Computed values

Formula & Symmetry & experiment & Functional & Average volume per atom [Å3/atom] \\
\hline
SrIr2B2 & I4/mmm & SrIr2B2 (Fddd): volume 15.19 Å³/atom (diffraction) & PBE & 16.5 \\
Bi2O3 & Cm & Bi2O3 (P-421c): volume 16.88 Å³/atom (diffraction) & r2SCAN+rVV10 & 18.3 \\